Simulation summary

MgB4 (Pnma) was studied in B3LYP, where its computed widest band gap in the vicinity of the Fermi level equals 1.236 eV and its computed energy gap between occupied and unoccupied states equals 1.236 eV.

Ti2Nb3N5 (C2/m) was studied in r²SCAN, where its cell length a equals 9.657 Å, its lattice parameter b equals 4.327 Å, its unit-cell edge length c equals 6.881 Å, its volumetric mass density equals 7.204 g/cm^3, its average nearest-neighbor distance equals 2.133 Å and its β (conventional cell) equals 134.6 degrees.

Within rev-vdW-DF2, In2Ga4Te3S3 (Cm) is found to have an average volume per atom of 27.1 Å³/atom.

When ZnO (P63mc) is measured, the band gap is 3.4 eV. wurtzite ZnO (P63mc) was studied in r²SCAN, where its computed widest band gap in the vicinity of the Fermi level equals 1.237 eV and its computed energy gap between occupied and unoccupied states equals 1.237 eV.

Within AM05, a neutral native Ni interstitial (Niᵢ) in NiZrSi (Pnma, no. 62) (vs. pure elements, 24 atoms/cell) (remark: doubtful: it includes the strain energy of another functional's geometry) is found to have an E_form of 1.96 eV.

Within LDA, the (100) surface of Y2Pd2Au (P4/mbm) (11.1 Å film) is found to have a work function Φ of 3.59 eV.

Within PET-OMat-S (machine-learned potential), Ga substituting for In (Ga(In)) (12-fold site) in In₅IrCe (P4/mmm, no. 123) (sublattice concentration 1/20) is found to have a substitutional energy of 0.01 eV.

A neutral Cu vacancy (site 2 of 3) in ZrCu9In2 (R-3m) (36-atom cell) was studied in r²SCAN, where its mean outward displacement of first-shell atoms from the defect site equals -0.124 Å and its maximum host-atom displacement equals 0.170 Å.

Within PBEsol, a (0001)-oriented slab of Sn₂V (roughly 7 Å in thickness, outermost Sn sites occupied by Pb) is found to have an average nearest-neighbor distance of 2.854 Å, a vertical distance between the top and bottom atoms of 5.612 Å and a minimum distance d_min from a substitution site to any atom in the rest of the slab of 3.039 Å.

Within PBEsol, the CuNi₃Co₆ (110) surface (Amm2, no. 38) (slab thickness = 7.6 Å) is found to have a work function Φ of 4.67 eV.

Within r2SCAN+D3(BJ), P substituting for O (P(O)) (1-fold site) in SeO₂ (P2₁2₁2₁, no. 19) (sublattice concentration 1/16) is found to have a net magnetic moment of the simulation cell (spin only) of 1 μ_B and a largest on-site spin moment of 0.491 μ_B.

Within LDA, a neutral interstitial C atom (Cᵢ) in Al₄Ag₅ (I4/mmm, no. 139) (Al-rich case, periodic cell with 27 atoms) (remark: doubtful: it includes the strain energy of another functional's geometry) is found to have an E_form of 1.77 eV.

the GaPd₂Sc₂ (001) surface (Immm, no. 71) (slab thickness = 11.5 Å) was studied in HSE06 (remark: doubtful: it includes the strain energy of another functional's geometry), where its surface energy σ equals 1.39 J/m2.

BiCdBaF (P4/nmm, no. 129) was studied in PBEsol, where its lowest optical phonon frequency at Γ (imaginary shown as negative) equals 16.16 cm^-1.

Within SevenNet-l3i5 (machine-learned potential), W substituting for Sc (W(Sc)) in InSc₂YN (P2/m, no. 10) (sublattice concentration 1/12) is found to have a substitutional energy of 2.61 eV.

the AlNiP (110) surface (F4̄3m, no. 216) (slab thickness = 15.4 Å) was studied in PBEsol, where its work function Φ equals 4.44 eV.

the Al₃Pd₂Co (110) surface (P4/mmm, no. 123) (slab thickness = 8.2 Å) was studied in PBEsol, where its surface energy σ equals 1.69 J/m2.

Within HSE06, a neutral C interstitial in MgCO3 (P321) (45-atom cell) is found to have a computed widest band gap in the vicinity of the Fermi level of 3.675 eV and a computed energy gap between occupied and unoccupied states of 3.675 eV.

Au substituting for Cu (Au(Cu)) in Al₄Cu₄La₃ (I4̄2m, no. 121) (sublattice concentration 1/12) was studied in HSE06, where its substitutional energy equals -1.05 eV.

Within PET-OMat-S (machine-learned potential), Nb₄TiC₄ (I4/m, no. 87) is found to have a heat of formation of -0.64 eV per atom.

In the lab, PdSe2 (distorted pyrite-type orthorhombic, Pbca) shows a band gap of 0.4 eV. PdSe2 (P21/c) was studied in revTPSS, where its computed widest band gap in the vicinity of the Fermi level equals 0.320 eV and its computed energy gap between occupied and unoccupied states equals 0.320 eV.

the AuAsTe (001) surface (P1̄, no. 2) (slab thickness = 12.1 Å) was studied in PBEsol, where its density of states within about 0.2 eV of the Fermi energy equals 0.402 states/eV per atom.

CuAg₄ (I4/mmm, no. 139) was studied in HSEsol, where its density of states within about 0.4 eV of the Fermi energy equals 0.222 states/eV per atom.

Within r2SCAN+D3(BJ)-ATM, Mo substituting for Si in stannite Cu2HgSiTe4 (I-42m) (1 in 5) is found to have a net magnetic moment of the simulation cell (spin only) of 2 μ_B and a largest on-site spin moment of 1.563 μ_B.